| Compound | Space group | Case | Functional | Remark | Result | experimental value |
|---|---|---|---|---|---|---|
| cubic CsCdCl$_3$ | - | - | MACE-MPA-0 (machine-learned potential) | - | V/N 31 Å3/atom | volume = 28.12 Å³/atom (diffraction) |
| MnPd$_4$Zn | P2$_1$/m, #11 | (010) facet, 4.1 Å film | PBE | not the ground state | surface energy per unit area 1.4 J/m^2 | - |
| corundum-type In$_2$O$_3$ | - | (0001) facet, 9.7 Å film | PBE | - | ionization potential 6.5 eV | In2O3 (Ia-3): ionisation energy = 8.15 eV |
| NaMoO$_2$ | R$\bar{3}$m, #166 | - | PBEsol | - | lattice parameter a 2.827 Å; unit cell dimension c 17.73 Å; density ρ 6.127 g cm⁻³; nearest-neighbor distance averaged over all atoms 2.162 Å; shortest interatomic distance 2.121 Å | a = 2.92, c = 17.12 Å (α-NaFeO2 type) |